| formula | space group | case | functional | remark | V/N [A^3/atom] | experiment |
|---|---|---|---|---|---|---|
| Au3Cu3Pt2 | P2/c, monoclinic | (2+2) SL | EAM (force field) | - | 14.5 | - |
| MoVHf8 | P2_1/m, monoclinic | (2+2) SL | MACE-MPA-0 (machine-learned potential) | - | 20.6 | - |
| NiFeMn2 | Cmmm, orthorhombic | - | GGA-PBEsol | doubtful | 10.3 | - |
| FeSrO2 | Cmcm, orthorhombic | - | r2SCAN meta-GGA | - | 15.0 | FeSrO2 (P4/mmm): volume = 13.84 Å³/atom (diffraction) |
| Zr2Si | P4/nmm, tetragonal | - | DFT-LDA | - | 18.6 | Zr2Si (I4/mcm): volume = 19.39 Å³/atom (diffraction) |
| AgPtRh | P2/m, monoclinic | (1+1) SL | rMS-RPBEl | - | 15.1 | - |
| AlGaSe2Te | R3m | - | r2SCAN+D3(BJ) | - | 24.9 | - |
| Cr | Im-3m | - | r2SCAN meta-GGA | - | 11.2 | volume = 11.99 Å³/atom (diffraction) |
| B2 YMg | - | - | r2SCAN meta-GGA | - | 27.8 | volume = 27.20 Å³/atom (diffraction) |
| NiCuCo2Mo4 | Pmm2, orthorhombic | (1+1) SL | GGA-PBEsol | - | 12.7 | - |
| SnPbMg2Se2Te2 | P3m1 | 1 + 1 superlattice | HSE06 hybrid DFT | - | 32.0 | - |
| NbS2H | R3m | - | SCAN+rVV10 | - | 15.2 | - |
| Pt3Rb2Se2S2 | Cmmm, orthorhombic | (2+2) SL | PET-OMat-S (machine-learned potential) | - | 27.9 | - |
| RhCaSi | P4/nmm, tetragonal | - | GGA-PBEsol | - | 19.2 | - |
| MgSrBa2Se2S2 | Pm, monoclinic | (3+3) SL | MACE-MPA-0 (machine-learned potential) | - | 29.8 | - |
| GaNbZr | P4/nmm, tetragonal | - | SG4 | - | 18.4 | - |